ZnO (P42/mnm); DFT (PBEsol); bulk modulus 132 GPa [measured: ZnO (wurtzite, P63mc): bulk modulus 144 GPa (Voigt average from measured single-crystal stiffnesses)]
rhombohedral Co₃PtNi₃ (R3m, rhombohedral); EAM (force field); bulk modulus 180 GPa
rhombohedral ordered Sn₀.₂Ge₀.₄Si₀.₄ (R3m, rhombohedral); DFT (PBE); bulk modulus 61 GPa
tetragonal Sc₂YAlN₄ (P4/mmm, tetragonal); PET-OMat-S+D3(BJ) (machine-learned potential); bulk modulus 187 GPa
trigonal YAlInN₃ (P3m1, trigonal); r2SCAN+rVV10; bulk modulus 199 GPa
trigonal ordered Ge₀.₂Si₀.₈C (P3m1, trigonal); GFN1-xTB (tight binding); bulk modulus 197 GPa
cubic gold (Fm-3m, cubic); r2SCAN meta-GGA; bulk modulus 155 GPa [measured: bulk modulus 180 GPa (fcc)]
L10 AuAg; vdW-DF-C09; bulk modulus 142 GPa
orthorhombic Cd₂GaTaP₄ (Pmm2, orthorhombic); PET-OMat-S (machine-learned potential); bulk modulus 62 GPa
cubic lead selenide (Fm-3m, cubic), pressure: 4 GPa; DFT (PBEsol); bulk modulus 71 GPa [measured: PbSe (rock salt, Fm-3m): bulk modulus 47.9 GPa (298 K, high-pressure neutron powder diffraction)]
orthorhombic TaW₂Si₆ (C222, orthorhombic); PET-OMat-S (machine-learned potential); bulk modulus 203 GPa
tetragonal ordered GaP₀.₅As₀.₅ (P-4m2, tetragonal), lattice parameters set to In₂PAs values; DFT (PBEsol); bulk modulus 21 GPa
monoclinic ZrMo₂IrSi₄ (Pm, monoclinic); PET-OMat-S (machine-learned potential); bulk modulus 184 GPa
rock-salt TiN (Fm-3m); rVV10; bulk modulus 269 GPa [measured: bulk modulus 318 GPa (rock-salt)]
RuCo2Pt3Ni2 (P4mm); MACE-MPA-0 (machine-learned potential); bulk modulus 228 GPa
hexagonal cadmium telluride; Stillinger-Weber (force field); bulk modulus 43 GPa [measured: CdTe (cubic ZnS type, F-43m): bulk modulus 42 GPa (mean cation polyhedral modulus, equals crystal's by symmetry)]
InBSb2 (P3m1); DFT (PBE); bulk modulus 49 GPa
trigonal Ge₅Sn₇ (P3m1, trigonal); MACE-MPA-0 (machine-learned potential); bulk modulus 44 GPa
D022 HfAl3 (I4/mmm); r2SCAN meta-GGA; bulk modulus 116 GPa
trigonal SnSi₂Ge₃ (P3m1, trigonal); PET-OMat-S (machine-learned potential); bulk modulus 59 GPa
N-melilite La₂Si₃N₄O₃; DFT (PBE); bulk modulus 149 GPa
tetragonal TlGaSb₂ (P-4m2, tetragonal); DFT (PBEsol); bulk modulus 43 GPa
cubic silicon (Ia-3, cubic); SCC-DFTB (tight binding); bulk modulus 101 GPa [measured: bulk modulus 117 GPa (Si-III (bc8), pressure derivative fixed at 5, compression)]
In3AlN4 (Pm); r2SCAN+SOC; bulk modulus 154 GPa
wurtzite InP (P63mc); DFT (PBEsol); bulk modulus 67 GPa [measured: InP (F-43m): bulk modulus 71 GPa (from measured elastic constants)]
Na3Bi (Fm-3m); PET-OMat-S (machine-learned potential); bulk modulus 19 GPa
cubic perovskite lead hafnate; r2SCAN+SOC; bulk modulus 185 GPa [measured: PbHfO3 (orthorhombic perovskite, Pbam): bulk modulus 142 GPa]
cubic lanthanum monosulfide (Fm-3m, cubic), lattice parameters set to LuS values; SevenNet-l3i5 (machine-learned potential); bulk modulus 188 GPa [measured: unstrained LaS (fcc, Fm-3m): bulk modulus 83 GPa]
cubic scandium nitride (F-43m, cubic), lattice parameters set to InN values; DFT (PBEsol); bulk modulus 106 GPa [measured: ScN (Fm-3m): bulk modulus 221 GPa (powder, synchrotron XRD in a diamond anvil cell to 53.9 GPa)]
rhombohedral NiPtF₆ (R-3, rhombohedral); DFT (PBE); bulk modulus 41 GPa
Rh3Si2Se2 (R-3m); r2SCAN meta-GGA; bulk modulus 133 GPa
TiO2 (P42/mnm), on the lattice of SnO2; r2SCAN meta-GGA; bulk modulus 105 GPa [measured: unstrained TiO2 (rutile, P42/mnm): bulk modulus 222 GPa (298 K)]